At the r2SCAN meta-GGA level, hexagonal Sc7Ti (P-6m2) shows a density of 3.163 g/cm³, an average distance from each atom to its closest neighbor of 3.156 angstrom, a lattice parameter a of 6.573 angstrom, a length of lattice vector c of 5.087 angstrom, an average distance from Ti to its 12 nearest neighbors of 3.213 angstrom and an average distance from Sc to its 12 nearest neighbors of 3.232 angstrom.
At the r2SCAN+D3(BJ) level, orthorhombic Ta2NbSnS8 (Pmm2) shows a density of 5.611 g/cm³, an average distance from each atom to its closest neighbor of 2.477 angstrom, a lattice parameter a of 3.395 angstrom, a unit-cell parameter b of 12.21 angstrom, a length of lattice vector c of 5.925 angstrom and an avg. NN distance at the Sn site (6 neighbors) of 2.593 angstrom.
At the r2SCAN meta-GGA level, rhombohedral InCu2Sb (R-3m) shows a density of 7.808 g/cm³, an average distance from each atom to its closest neighbor of 2.690 angstrom, a lattice parameter a of 4.097 angstrom, a length of lattice vector c of 15.96 angstrom and an avg. NN distance at the Cu site (6 neighbors) of 2.715 angstrom.
According to HSE06 hybrid DFT, monoclinic In4S4TeSe (C2/m) has a density of 5.071 g/cm³, an average distance from each atom to its closest neighbor of 2.624 angstrom, a lattice parameter a of 6.603 angstrom, a unit-cell parameter b of 12.54 angstrom, a length of lattice vector c of 6.600 angstrom and a β (conventional cell) of 107.9 deg.
According to r2SCAN meta-GGA, tetragonal ZnLaPt (P4/nmm) has a density of 10.08 g/cm³, an average distance from each atom to its closest neighbor of 2.836 angstrom, a lattice parameter a of 4.220 angstrom, a length of lattice vector c of 7.385 angstrom and an avg. NN distance at the Zn site (8 neighbors) of 2.853 angstrom.
According to r2SCAN meta-GGA, orthorhombic W3Zn2CdIn6 (Fmmm) has a density of 11.16 g/cm³, an average distance from each atom to its closest neighbor of 2.835 angstrom, a lattice parameter a of 5.745 angstrom, a unit-cell parameter b of 8.938 angstrom, a length of lattice vector c of 17.20 angstrom and an avg. NN distance at the In site (12 neighbors) of 2.969 angstrom.
At the r2SCAN meta-GGA level, rhombohedral TiNb3C3 (R3m) shows a density of 7.004 g/cm³, an average distance from each atom to its closest neighbor of 2.175 angstrom, a lattice parameter a of 3.116 angstrom, a length of lattice vector c of 30.68 angstrom and an avg. NN distance at the Ti site (3 neighbors) of 2.089 angstrom.
At the r2SCAN meta-GGA level, cubic CsRbNaAlH6 (F-43m) (+0.5% biaxial strain parallel to (001)) shows a density of 3.010 g/cm³, an average distance from each atom to its closest neighbor of 2.094 angstrom, a smallest first-neighbour distance of aluminum of 1.786 angstrom, a longest Al bond length in the first coordination shell of 1.787 angstrom and an out-of-plane strain normal to (001) of -0.428 %.
According to r2SCAN meta-GGA, tetragonal HfAu2 (I4/mmm) has a density of 17.27 g/cm³, an average distance from each atom to its closest neighbor of 2.897 angstrom, a lattice parameter a of 3.554 angstrom, a length of lattice vector c of 8.714 angstrom and an avg. NN distance at the Hf site (12 neighbors) of 3.013 angstrom. As measured, it has a = 3.527, c = 8.663 Å (MoSi2 type).
At the r2SCAN meta-GGA level, orthorhombic V2H (C222) shows a density of 5.879 g/cm³, an average distance from each atom to its closest neighbor of 1.775 angstrom, a lattice parameter a of 3.070 angstrom, a unit-cell parameter b of 4.351 angstrom, a length of lattice vector c of 4.352 angstrom and an avg. NN distance at the V site (2 neighbors) of 1.775 angstrom.
At the r2SCAN meta-GGA level, tetragonal AlAs (P4_2/mnm) shows a density of 3.533 g/cm³, an average distance from each atom to its closest neighbor of 2.441 angstrom, a lattice parameter a of 6.891 angstrom, a length of lattice vector c of 4.034 angstrom and an avg. NN distance at the As site (4 neighbors) of 2.458 angstrom. Measurements on AlAs (F-43m) find a density of 3.73 g/cm³ (300 K).
At the HSE06 hybrid DFT level, tetragonal Na2SrSiO4 (I-42m) shows a density of 3.565 g/cm³, an average distance from each atom to its closest neighbor of 1.919 angstrom, a lattice parameter a of 5.676 angstrom, a length of lattice vector c of 6.526 angstrom and an average distance from Na to its 4 nearest neighbors of 2.223 angstrom.
According to HSE06 hybrid DFT, tetragonal NaLiIn2Te4 (I-4) has a density of 4.438 g/cm³, an average distance from each atom to its closest neighbor of 2.833 angstrom, a lattice parameter a of 6.794 angstrom, a length of lattice vector c of 12.48 angstrom and an avg. NN distance at the In site (4 neighbors) of 2.803 angstrom.
According to r2SCAN meta-GGA, monoclinic NiFe5 (P2/m) has a density of 7.933 g/cm³, an average distance from each atom to its closest neighbor of 2.445 angstrom, a lattice parameter a of 4.625 angstrom, a unit-cell parameter b of 2.480 angstrom, a length of lattice vector c of 6.196 angstrom and a β (conventional cell) of 95.54 deg.
According to r2SCAN meta-GGA, cubic Pd2AuSn (Fm-3m) has a density of 12.99 g/cm³, an average distance from each atom to its closest neighbor of 2.800 angstrom, a lattice parameter a of 6.465 angstrom and an avg. NN distance at the Au site (8 neighbors) of 2.800 angstrom.
According to r2SCAN meta-GGA, tetragonal Y3Pt2Ga (P4/mmm) has a density of 9.227 g/cm³, an average distance from each atom to its closest neighbor of 3.016 angstrom, a lattice parameter a of 3.485 angstrom, a length of lattice vector c of 10.77 angstrom and an avg. NN distance at the Pt site (8 neighbors) of 3.017 angstrom.
At the r2SCAN meta-GGA level, MoPt (P4/mmm) shows a density of 15.91 g/cm³, an average distance from each atom to its closest neighbor of 2.711 angstrom, a lattice parameter a of 2.711 angstrom, a length of lattice vector c of 4.135 angstrom and an avg. NN distance at the Pt site (12 neighbors) of 2.783 angstrom. As measured, MoPt (phase not stated) has a density of 15.7 g/cm³ (approximate).
At the r2SCAN meta-GGA level, AgIn5 (P-62m) shows a density of 7.686 g/cm³, an average distance from each atom to its closest neighbor of 3.189 angstrom, a lattice parameter a of 5.612 angstrom, a length of lattice vector c of 5.401 angstrom and an avg. NN distance at the In site (12 neighbors) of 3.267 angstrom.
According to r2SCAN meta-GGA, tetragonal Ti2Ru2NiCuAl2 (P-4m2) has a density of 7.309 g/cm³, an average distance from each atom to its closest neighbor of 2.590 angstrom, a lattice parameter a of 4.226 angstrom, a length of lattice vector c of 6.032 angstrom and an avg. NN distance at the Ru site (8 neighbors) of 2.596 angstrom.
According to r2SCAN meta-GGA, rocksalt ScSe (Fm-3m) (-0.75% biaxial strain parallel to (110)) has a density of 5.103 g/cm³, an average distance from each atom to its closest neighbor of 2.710 angstrom, a smallest first-neighbour distance of selenium of 2.710 angstrom, a longest Se bond length in the first coordination shell of 2.728 angstrom and an out-of-plane strain normal to (110) of 0.591 %.
According to r2SCAN meta-GGA, GaSn2 (C2/m) has a density of 6.927 g/cm³, an average distance from each atom to its closest neighbor of 3.038 angstrom, a lattice parameter a of 5.458 angstrom, a unit-cell parameter b of 3.517 angstrom, a length of lattice vector c of 7.778 angstrom and a β (conventional cell) of 99.49 deg.
According to r2SCAN meta-GGA, chalcopyrite LiInSe2 (I-42d) has a density of 4.411 g/cm³, an average distance from each atom to its closest neighbor of 2.566 angstrom, a lattice parameter a of 5.992 angstrom, a length of lattice vector c of 11.73 angstrom and an avg. NN distance at the In site (4 neighbors) of 2.599 angstrom. When it is measured, a = 5.807, c = 11.81 Å (powder). When LiInSe2 (orthorhombic, Pna21) is measured, the density is 4.47 g/cm³.
According to r2SCAN+D3(BJ), monoclinic Bi2Se2IBr (Pm) has a density of 6.367 g/cm³, an average distance from each atom to its closest neighbor of 2.922 angstrom, an average distance from I to its 3 nearest neighbors of 3.255 angstrom and an average distance from Br to its 3 nearest neighbors of 3.097 angstrom.
According to r2SCAN meta-GGA, trigonal In2NSb (P3m1) has a density of 6.641 g/cm³, an average distance from each atom to its closest neighbor of 2.445 angstrom, a lattice parameter a of 3.428 angstrom, a length of lattice vector c of 26.93 angstrom and an avg. NN distance at the Sb site (4 neighbors) of 3.273 angstrom.
At the r2SCAN+rVV10 level, trigonal Sn3S2Se2Te2 (P3m1) shows a density of 5.657 g/cm³, an average distance from each atom to its closest neighbor of 2.724 angstrom, a lattice parameter a of 3.857 angstrom, a length of lattice vector c of 18.99 angstrom and a mean radius of the first coordination shell around the tin site of 2.725 angstrom.
At the HSE06 hybrid DFT level, cubic ordered Mg0.25Cd0.75O (P-43m) (ε_[110] = -1.5%, uniaxial) shows a density of 5.886 g/cm³, an average distance from each atom to its closest neighbor of 2.062 angstrom, a smallest first-neighbour distance of oxygen of 1.983 angstrom, a longest O bond length in the first coordination shell of 2.193 angstrom and a mean transverse strain ε_trans of 0.564 %.
According to r2SCAN meta-GGA, cubic LiAu2Sn (Fm-3m) has a density of 11.92 g/cm³, an average distance from each atom to its closest neighbor of 2.865 angstrom, a lattice parameter a of 6.616 angstrom and an avg. NN distance at the Li site (8 neighbors) of 2.865 angstrom.
At the r2SCAN meta-GGA level, tetragonal NbPd2 (I4/mmm) shows a density of 10.64 g/cm³, an average distance from each atom to its closest neighbor of 2.749 angstrom, a lattice parameter a of 3.365 angstrom, a length of lattice vector c of 8.425 angstrom and an avg. NN distance at the Pd site (10 neighbors) of 2.775 angstrom.
According to r2SCAN meta-GGA, cubic ordered InAs0.25P0.75 (Pm-3m) (ε_[110] = -2%, uniaxial) has a density of 6.155 g/cm³, an average distance from each atom to its closest neighbor of 2.759 angstrom, a smallest first-neighbour distance of indium of 2.759 angstrom, a longest In bond length in the first coordination shell of 2.779 angstrom and a mean transverse strain ε_trans of 0.622 %.
At the DFT (PBEsol) level, AgAu3Al (Cm) shows a density of 14.61 g/cm³, an average distance from each atom to its closest neighbor of 2.727 angstrom, a lattice parameter a of 9.208 angstrom, a unit-cell parameter b of 3.787 angstrom, a length of lattice vector c of 6.510 angstrom and a β (conventional cell) of 133.4 deg.
According to r2SCAN meta-GGA, double perovskite Cs2NaInBr6 has a density of 4.203 g/cm³, an average distance from each atom to its closest neighbor of 2.961 angstrom, a lattice parameter a of 11.18 angstrom and an average distance from Br to its 2 nearest neighbors of 2.794 angstrom.
At the r2SCAN meta-GGA level, cubic Co2Si (Fm-3m) (-1% biaxial strain parallel to (001)) shows a density of 6.855 g/cm³, an average distance from each atom to its closest neighbor of 2.256 angstrom, a smallest first-neighbour distance of silicon of 2.256 angstrom, a longest Si bond length in the first coordination shell of 2.256 angstrom and an out-of-plane strain normal to (001) of 1.095 %. When unstrained Co2Si (α (orthorhombic), Pnma) is measured, the density is 7.42 g/cm³.